Simulation summary

We ran optB86b-vdW on scheelite SrWO4 [I41/a] and found that its lattice parameter a is 5.427 Å and its lattice parameter c is 11.947 Å. As measured, SrWO4 (I41/a) has a = 5.4, c = 11.9 Å (tetragonal).

When Nb2Rb3AsSe11 [No. 9] is calculated with optB86b-vdW, the lattice parameter a is 15.037 Å, the lattice parameter b is 13.241 Å, the lattice parameter c is 9.998 Å and the lattice parameter β is 99.32 degrees.

When L12 TaRh3 [Pm-3m] is calculated with DFT-LDA, the lattice parameter a is 3.820 Å. Measurements on it find a = 3.86 Å (diffraction).

When mercury(II) sulfate [No. 31] is calculated with DFT (PBE), the lattice parameter a is 6.541 Å, the lattice parameter b is 5.052 Å and the lattice parameter c is 5.078 Å. Experimentally, it has a = 6.581, b = 4.785, c = 4.821 Å (diffraction, on the paper's own axes).